Computed values

According to DFT-PBEsol, Zr6Ta3Ir2Rh (space group #65) has a volume of 18.4 Å³ per atom.
At the vdW-DF3-opt1 level, Mo4SnPN2 (space group #187) shows a volume of 13.8 Å³ per atom.
According to rMS-RPBEl, Ti4Ga3 (space group P6/mmm) has a volume of 15.8 Å³ per atom.
At the DFT-r2SCAN level, magnesium orthovanadate (space group #64) shows a volume of 11.0 Å³ per atom.
At the BLYP level, Rb2PbZnF6 (space group Fm-3m) shows a volume of 18.9 Å³ per atom.
At the DFT-HSE06 level, AgCNS (space group #58) shows a volume of 21.7 Å³ per atom. As measured, it has a volume of 20.16 Å³/atom (diffraction).
At the PET-OMat-S (machine-learned potential) level, Au2Ag3 (space group #139) (P = 3 GPa) shows a volume of 17.5 Å³ per atom.
At the CHGNet 0.3.0 (machine-learned potential) level, AlBAs2 (space group R3m) (at 20 GPa) (remark: doubtful: it relaxed to a cell whose proportions differ from the given one's by over 8%) shows a volume of 15.4 Å³ per atom.
At the revPBE0+SOC level, LuBiO4 (space group C2/c) (remark: doubtful) shows a volume of 12.9 Å³ per atom.
According to GFN1-xTB (tight binding), AlB5N6 (space group #156) has a volume of 6.8 Å³ per atom.
At the SevenNet-0 (machine-learned potential) level, Mo2PtRh (space group #25) shows a volume of 15.2 Å³ per atom.
At the r²SCAN+rVV10 level, ScCo2NiC (space group #123) shows a volume of 10.9 Å³ per atom.
According to r²SCANh+SOC, pyrite-type cadmium peroxide has a volume of 12.4 Å³ per atom.
At the PBEsol+D3(BJ) level, GaCl2Br (space group #12) shows a volume of 28.0 Å³ per atom.
According to DFT (LDA), Al2S3 (space group C2/m) has a volume of 18.2 Å³ per atom.
According to DFT-HSE06, Ta2Nb (space group #139) has a volume of 18.0 Å³ per atom.
At the DFT-PBEsol level, Al4As3Sb (space group #25) (ε_biax = +1% in the (001) plane) shows a volume of 24.6 Å³ per atom.
At the PET-OMAD-S+D3(BJ) (machine-learned potential) level, Rb3OBr (space group Pm-3m) shows a volume of 30.4 Å³ per atom.
According to DFT-r2SCAN, Zr2Si2SeS (space group #99) has a volume of 18.1 Å³ per atom.
At the WC level, TaMoCN (space group P-3m1) shows a volume of 10.6 Å³ per atom.
At the DFT-HSE06 level, Cu3Au-type PtNi3 (ε_biax = +1% in the (110) plane) (remark: doubtful: the cells may be in different spin or electronic states, so their differences needn't come from the stated change) shows a volume of 12.9 Å³ per atom.
At the DFT-PBEsol level, AuGaTe2 (space group #1) shows a volume of 27.9 Å³ per atom.
According to DFT-PBEsol, Hf2ZrCu (space group P4/mmm) has a volume of 19.1 Å³ per atom.
According to DFT-PBEsol, Ag2GaBSeS3 (space group #1) has a volume of 18.9 Å³ per atom.
According to TM, CsKPdCl4 (space group Pmmm) has a volume of 31.9 Å³ per atom.
At the Tersoff (force field) level, zinc-blende SiGe (space group F-43m) (at 6 GPa) shows a volume of 20.0 Å³ per atom.
At the DFT-PBEsol level, Ga2BN2Sb (space group #8) shows a volume of 15.1 Å³ per atom.
According to DFT-PBEsol, BeHg3Te4 (space group #215) has a volume of 30.9 Å³ per atom.
At the MACE-MPA-0 (machine-learned potential) level, RbAgH2Br4 (space group #23) shows a volume of 30.4 Å³ per atom.
According to DFT-HSE06, HfRh2Ni (space group #123) has a volume of 14.2 Å³ per atom.
At the PET-OMat-S (machine-learned potential) level, CuAlSeTe (space group #24) shows a volume of 25.0 Å³ per atom.
According to PET-OMat-S (machine-learned potential), IrPt2 (space group #71) has a volume of 15.2 Å³ per atom.